First-principles data

crystal & space group & system & theory & remark & result & experiment \\
\hline
ordered Hg$_{0.25}$Cd$_{0.75}$S$_{0.5}$Te$_{0.5}$ & P3m1, #156 & on the lattice of HgZn3S2Te2 & DFT-r2SCAN & - & theoretical min. direct gap 0.204 eV & - \\
GeSb$_2$Se$_2$Te$_2$ & R$\bar{3}$m, #166 & - & DFT (LDA) & without LO-TO splitting & highest optical phonon frequency at Γ 178 cm^-1 & - \\
ordered In$_{0.5}$Al$_{0.5}$Sb & P$\bar{4}$m2, #115 & - & DFT-PBEsol & - & atomic volume 31.9 A^3/atom & - \\
In$_2$BiTe & R$\bar{3}$m, #166 & - & DFT-HSE06 & - & average DOS within approximately ±0.2 eV of the Fermi level 0.309 states/eV per atom; ⟨v$_F$⟩ 10.98 10⁵ m/s; isotropic shear modulus μ (Hill approximation) 18.57 GPa; Young's modulus (Voigt–Reuss–Hill average) 49.33 GPa; C$_{11}$ 71.43 GPa; C$_{12}$ 32.90 GPa & - \\
Hg6S5Se & R3m & - & DFT (LDA) & - & theoretical band gap 0.00 eV & - \\
Sc$_4$Te$_3$ & R$\bar{3}$m, #166 & on the lattice of Sc4Se3 & SCAN & - & average DOS within approximately ±0.2 eV of the Fermi level 0.494 states/eV per atom & - \\
GaAl$_2$BP$_4$ & Pm, #6 & - & DFT-HSE06 & - & formation energy per atom -0.47 eV/atom & - \\
MgZr$_3$C & Pm$\bar{3}$m, #221 & - & BLYP & - & theoretical band gap 0.00 eV & - \\
ZnCN$_2$ & R$\bar{3}$m, #166 & - & DFT-PBEsol & - & electron band mass 0.69 m₀ & - \\
FeCo5 & P-62m & - & TASK & - & total magnetic moment per atom 1.92 μB per atom & - \\
Al$_3$BNP$_3$ & Cm, #8 & at 4 GPa & DD-r2SCANH & - & theoretical min. direct gap 1.152 eV & - \\
infinite-layer CaCuO$_2$ & - & +2% uniaxial strain along [100], other dimensions held & DFT-PBEsol & without LO-TO splitting & highest optical phonon frequency at Γ 594 cm^-1 & CaCuO2 (infinite-layer, P4/mmm): highest zone-centre phonon 573 cm⁻¹ (film, 300 K, infrared reflectivity) \\